Calculated properties

Formula & Symmetry & System & Method & Remark & Result & lab value \\
\hline
Fe$_6$NiO$_8$ & P-1, triclinic & - & PBE+U & - & cell volume per atom 10.6 Å³/atom & - \\
α-PtO$_2$ & P6$_3$mc, hexagonal & under uniaxial strain of -2% in the [1-100] direction & PBE+D3(BJ) & - & a-axis length 3.102 Å; lattice parameter c 8.511 Å; density 10.50 g/cm³; mean NN distance 2.033 Å; minimum distance from Pt to its nearest neighbors 2.033 Å; d$_{max}$ from Pt to its first coordination shell 2.044 Å & unstrained PtO2 (P-3m1): density 10.2 g/cm³; unstrained PtO2 (P63mc): a = 3.1, c = 8.32 Å (powder) \\
BiMnO$_3$ & R3m, rhombohedral & under biaxial strain of -3% in the (11-20) plane & DFT-PBE & - & lattice parameter c 6.928 Å; density 8.293 g/cm³; mean NN distance 2.007 Å; minimum distance from O to its nearest neighbors 1.923 Å; d$_{max}$ from O to its first coordination shell 2.259 Å; out-of-plane strain ε$_⊥$ for the (11-20) orientation 2.309 % & unstrained BiMnO3 (perovskite): density 8.43 g/cm³ (from unit-cell volume) \\
CsAuBr2Cl & Cm & - & DFT-PBEsol & - & computed band-gap energy 0.30 eV & - \\
ordered Ga$_{0.75}$Al$_{0.25}$As & Cm, monoclinic & - & DFT-PBE & - & computed smallest direct gap 0.690 eV & Ga0.75Al0.25As (alloy, F-43m): band gap 1.81 eV (film, 300 K, direct, reflectivity) \\
Ti$_2$CO$_2$ & I-4m2, tetragonal & at 12 GPa & DFT-PBE & - & computed band-gap energy 0.67 eV & - \\
ordered In$_{0.75}$Ga$_{0.25}$Se & - & isolated sheet & DFT-PBE & doubtful & EA 4.53 eV & - \\
Y2Ga3Al2N7 & R3m & - & DFT-PBE & - & electron band mass 0.40 m_e & - \\
KScO2 & I41/amd & - & DFT (LDA) & doubtful & hole conductivity effective mass (directional harmonic mean) 2.046 m_e & - \\
PbGe & P6$_3$mc, hexagonal & - & DFT-PBEsol & - & density of states within about 0.2 eV of the Fermi energy 0.176 states/eV per atom; mean Fermi speed 4.906 10⁵ m/s & - \\
NiCu & Cmmm & - & EAM (force field) & - & total energy with respect to the P4/nmm structure 8.83 meV/atom & - \\
Sn2BiTaO6 & Pmm2 & on the lattice of Pb2BiTaO6 & rev-vdW-DF2 & - & computed band-gap energy 1.62 eV & - \\
Cu$_2$GeTe$_3$ & Imm2, orthorhombic & under biaxial strain of +2% in the (100) plane & PET-OMat-S (machine-learned potential) & - & cell volume per atom 28.1 Å³/atom & - \\
ZrMoO$_4$ & P2$_1$, monoclinic & under uniaxial strain of +4.5% in the [001] direction & DFT-PBEsol & - & a-axis length 5.006 Å; length of lattice vector b 4.960 Å; lattice parameter c 5.462 Å; density 6.302 g/cm³; mean NN distance 2.049 Å; minimum distance from Mo to its nearest neighbors 1.994 Å & - \\
Hg$_2$Zn$_2$S$_3$Se & P3m1, trigonal & - & PET-OMat-S (machine-learned potential) & without LO-TO splitting & maximum zone-center phonon frequency (no LO-TO splitting) 312 cm⁻¹ & - \\
ordered HgS$_{0.5}$Te$_{0.5}$ & P3m1, trigonal & - & DFT (LDA) & - & cell volume per atom 29.0 Å³/atom & - \\